Calculations on C1 Cr1 N1 Nb1 in P4/mmm with DFT-PBEsol yield an electronic density of states near the Fermi level (within about 0.4 eV) of 0.391 states/eV per atom and a max. atomic spin moment m_s of 2.314 μB. Calculations on Gd1 Sn3 in P4/mmm (-1.5% [110] uniaxial strain) with LDA (VWN) yield an electronic density of states near the Fermi level (within about 0.4 eV) of 0.926 states/eV per atom and a max. atomic spin moment m_s of 6.857 μB. Calculations on Au3 Co1 In3 Sn1 in Pmm2 (alternating spin-up and spin-down (001) planes) with DFT-r2SCAN yield an electronic density of states near the Fermi level (within about 0.4 eV) of 0.373 states/eV per atom and a max. atomic spin moment m_s of 1.574 μB. With TM, we obtain for S7 Se1 Sn2 Ta2 in P3m1 (at 0.5 GPa) an electronic density of states near the Fermi level (within about 0.4 eV) of 0.307 states/eV per atom. With DFT-r2SCAN, we obtain for Co4 Ge2 Si2 Ta3 in Immm (lattice fixed to that of Zr3Co4Ge2Si2) an electronic density of states near the Fermi level (within about 0.4 eV) of 0.540 states/eV per atom, a Hill-averaged shear modulus G_H of 93.06 GPa, a Hill Young's modulus E_H of 231.8 GPa, an isotropic Poisson ratio (VRH) of 0.246, a v_L (polycrystal) of 5.167 km/s and a polycrystalline shear wave velocity of 3.000 km/s. With rev-vdW-DF2, we obtain for TaSeS in R3m (R3m order with 25% unlike pairs) an electronic density of states near the Fermi level (within about 0.4 eV) of 0.648 states/eV per atom and an energy difference ΔE with respect to the R3m arrangement having 15% dissimilar-atom pairs of -7.300 meV/atom. With DFT (LDA), we obtain for Ag2 Au1 In6 Ni3 Pd3 in R3 an electronic density of states near the Fermi level (within about 0.4 eV) of 0.491 states/eV per atom. With DFT-HSE06, we obtain for Cd2 Mg1 Y2 Zn2 in P1 an electronic density of states near the Fermi level (within about 0.4 eV) of 0.469 states/eV per atom. With DFT-PBEsol, we obtain for Pd9CuSn2 in P4/mmm (-1% uniaxial strain along [110]) an electronic density of states near the Fermi level (within about 0.4 eV) of 0.797 states/eV per atom, an E_strain of 0.676 meV/atom and a uniaxial tensile stress (negative in compression) of -1.412 GPa. With DFT-HSE06, we obtain for Ti3C2As in P63/mmc (-1% biaxial strain in the (10-10) plane) an electronic density of states near the Fermi level (within about 0.4 eV) of 0.333 states/eV per atom, an E_strain of 1.818 meV/atom and an avg. in-plane stress (+ = tension) of -2.954 GPa. With DFT (LDA), we obtain for Mo2 S8 Ta1 Ti1 in P-6m2 an electronic density of states near the Fermi level (within about 0.4 eV) of 0.315 states/eV per atom. With DFT-PBEsol, we obtain for molybdenum monocarbide in P63/mmc an electronic density of states near the Fermi level (within about 0.4 eV) of 0.358 states/eV per atom, a Hill-averaged shear modulus G_H of 231.7 GPa, a Hill Young's modulus E_H of 574.0 GPa, an isotropic Poisson ratio (VRH) of 0.239, a v_L (polycrystal) of 8.787 km/s and a polycrystalline shear wave velocity of 5.149 km/s. In the lab, MoC (phase not stated) shows a Poisson's ratio of 0.2038 (298 K, sample density 7.60 g/cm3, not fully dense). Calculations on Mo1 Se8 Ti2 Zr1 in P2/m with rVV10 yield an electronic density of states near the Fermi level (within about 0.4 eV) of 0.486 states/eV per atom, a spin polarization ratio near the Fermi energy of 5.93 % and a max. atomic spin moment m_s of 0.707 μB. With DFT-PBEsol, we obtain for Au2 Bi1 Cu10 In3 in Pmmm an electronic density of states near the Fermi level (within about 0.4 eV) of 0.298 states/eV per atom. With DFT-PBEsol, we obtain for Cr2GaN in R3m (spins alternating (11-20) planes) an electronic density of states near the Fermi level (within about 0.4 eV) of 0.827 states/eV per atom, a max. atomic spin moment m_s of 1.380 μB and an energy relative to the FM-initialized state of -24.83 meV per Cr atom. Experiment gives Cr2GaN (P63/mmc) an ordered moment of 1.56 μB (for Cr, 6 K, neutron powder diffraction). With DFT-PBEsol, we obtain for MgCdTe2 in P-3m1 an electronic density of states near the Fermi level (within about 0.4 eV) of 0.167 states/eV per atom, a Hill-averaged shear modulus G_H of 14.00 GPa, a Hill Young's modulus E_H of 38.56 GPa, a C11 of 71.71 GPa, a C12 of 42.50 GPa and a C13 of 38.58 GPa. Calculations on Hf1 Mn2 Ni9 in P4/mmm (-0.75% [100] uniaxial strain) with r2SCAN+rVV10 yield an electronic density of states near the Fermi level (within about 0.4 eV) of 0.592 states/eV per atom, a spin polarization ratio near the Fermi energy of -25.35 % and a max. atomic spin moment m_s of 3.695 μB. Calculations on O5 Zr3 in C2/c with DFT-r2SCAN (remark: doubtful: the average over energy may be far from the value at the Fermi level itself, and can even change the other way) yield an electronic density of states near the Fermi level (within about 0.4 eV) of 0.261 states/eV per atom. With r2SCAN+SOC, we obtain for Bi1 Sb1 Sc8 Te6 in Fmm2 an electronic density of states near the Fermi level (within about 0.4 eV) of 0.604 states/eV per atom. With vdW-DF3-opt2, we obtain for Nb3 Ta8 in C2/m an electronic density of states near the Fermi level (within about 0.4 eV) of 1.375 states/eV per atom. With DFT-PBEsol, we obtain for CaTiSeO6 in P-31m an electronic density of states near the Fermi level (within about 0.4 eV) of 0.510 states/eV per atom, a spin polarization ratio near the Fermi energy of -30.52 %, a max. atomic spin moment m_s of 0.161 μB and an energy relative to the ordered P312 structure of 222.0 meV/atom. Calculations on Al1 S1 Te1 in P21/c with BEEF-vdW (remark: doubtful) yield an electronic density of states near the Fermi level (within about 0.4 eV) of 0.212 states/eV per atom. Calculations on Co8 Nb2 Ta1 W1 in P3m1 with HISS yield an electronic density of states near the Fermi level (within about 0.4 eV) of 0.630 states/eV per atom. With DFT (LDA), we obtain for Al2 Ni9 Si1 in P4/mmm (at 4.5 GPa) an electronic density of states near the Fermi level (within about 0.4 eV) of 0.955 states/eV per atom.